Calculated properties

Crystal  Symmetry  Case  Theory  Remark  Valence band maximum below the vacuum level [eV]  lab value
rhombohedral antimony triiodide  -  two-dimensional (2D) nanosheet, 1 monolayer  DFT (LDA)  -  6.30  -
cadmium germanium phosphide chalcopyrite  -  (110)-oriented surface, film 6.1 angstroms in thickness  DFT-r2SCAN  -  5.62  -
Mg2ZnS3  P-3m1  (11-20) surface, 3.6 Å film  PBE+D3  -  5.55  -
ordered Bi2S1.5Te1.5  -  two-dimensional (2D) nanosheet  revPBE+D3(BJ)  -  5.51  -
monoclinic RuPdSi2 (ruthenium palladium silicide)  P21, no. 4  (001)-oriented surface, film 4.7 angstroms in thickness  DFT-PBEsol  -  4.85  -
ferroelectric lithium tantalate  R3c, no. 161  (11-20)-oriented surface, film 7.7 angstroms in thickness  DFT-PBE  -  7.00  -
trigonal HfSSe  P-3m1, no. 164  two-dimensional (2D) nanosheet, number of layers: 2  DFT (LDA)  doubtful  5.84  -
rhombohedral silver bifluoride  R-3m, no. 166  (10-10)-oriented surface, film 6.7 angstroms in thickness  DFT-PBE  -  6.38  -
monoclinic WMoS2Te2  Cm, no. 8  two-dimensional (2D) nanosheet, 1 monolayer  DFT (LDA)  -  5.33  -
antifluorite sodium sulfide  -  (110)-oriented surface, film 11.6 angstroms in thickness  DFT-PBE  -  4.52  -
SiGe  P3m1  (11-20) surface, 3.9 Å film, hydrogen-capped  DFT-PBE  -  4.75  -
chalcopyrite CuGaS2  I-42d  (110) surface, 7.6 Å film  DFT-PBE  -  5.36  -
wurtzite ZnO  P63mc  (10-10) surface, 8.5 Å film  DFT-PBE  -  5.81  ionisation energy 7.82 eV ((10-10) face)
monoclinic TaVO5 (tantalum vanadium oxide)  P21/m, no. 11  two-dimensional (2D) nanosheet, number of layers: 2  DFT-r2SCAN  -  8.94  -
GaSc2N3  P-3m1  (10-10) surface, 10.9 Å film  HSEsol  -  4.99  -
cubic cuprous oxide  Pn-3m, no. 224  (111)-oriented surface, film 4.9 angstroms in thickness  PBE+D3  -  5.17  ionisation energy 5.62 eV (cuprite, simple cubic, (111) face, 300 K, photoemission with 6 eV laser light)